crystal & space group & theory & V/N [Å³/atom] & experiment \\
\hline
Ce8FeS17 & C2/m & DFT (r2SCAN) & 22.7 & - \\
Y3WC3 & Cmcm & DFT (r2SCAN) & 17.3 & - \\
Ti3Ir & Fm-3m & DFT (r2SCAN) & 15.6 & Ti3Ir (Pm-3n): volume = 15.71 Å³/atom (diffraction) \\
MoPt2Cu & Pmmm & DFT (r2SCAN) & 14.4 & - \\
Sc3TlB & Pm-3m & DFT (r2SCAN) & 20.4 & volume = 18.47 Å³/atom (diffraction) \\
RbBa2CeBr8 & P2/m & r²SCAN+U & 42.9 & - \\
Li3ReH8 & I-42m & DFT (r2SCAN) & 7.6 & - \\
InHS & C2/m & r²SCAN+rVV10 & 22.4 & - \\
LiUBr6 & C2 & r²SCAN+rVV10 & 31.0 & - \\
Co3Ni & Pmmn & DFT (r2SCAN) & 10.6 & - \\
Zr2Fe2Co15 & R-3m & DFT (r2SCAN) & 12.2 & - \\
Zr6ZnGa2 & P-62m & DFT (r2SCAN) & 20.5 & - \\
K2Np3O8(TeO3)2 & P-1 & r²SCAN+U & 16.9 & - \\
Sr12As6N & R-3 & r²SCAN+rVV10 & 33.6 & - \\
K2SBr2Cl4 & I4/m & r²SCAN+rVV10 & 26.4 & - \\
KNb4O6 & P4/mmm & DFT (r2SCAN) & 12.9 & volume = 12.86 Å³/atom (diffraction) \\
Cs8Au5H & I-4 & DFT (r2SCAN) & 43.8 & - \\
Y2PtAl3 & P63/mmc & DFT (r2SCAN) & 19.3 & - \\
MgRhSn2 & Cmcm & DFT (r2SCAN) & 20.3 & - \\
Ba5Ir2 & C2/c & DFT (r2SCAN) & 38.1 & - \\
Zr5Zn3 & Cmmm & DFT (r2SCAN) & 19.6 & - \\
HfNb5Mo4 & P4/mmm & DFT (r2SCAN) & 17.3 & - \\
LaPdGeP & P4/nmm & DFT (r2SCAN) & 21.5 & - \\
Ba2Au & P-3m1 & r²SCAN+rVV10 & 48.9 & - \\
Y3Ga5TiO14 & P321 & DFT (r2SCAN) & 12.0 & - \\
Sr3Pd4In4 & Immm & DFT (r2SCAN) & 23.9 & - \\
RuRhP & Pnma & DFT (r2SCAN) & 13.3 & - \\
Y8As4S3 & C2/m & DFT (r2SCAN) & 24.3 & - \\
Fr2AgAsS4 & P-1 & r²SCAN+rVV10 & 30.7 & - \\
SrCaN & P21/m & r²SCAN+rVV10 & 26.6 & - \\
Na8HfP4 & Fd-3m & DFT (r2SCAN) & 24.0 & - \\
NaBaLaBr6 & P-31c & r²SCAN+rVV10 & 37.1 & - \\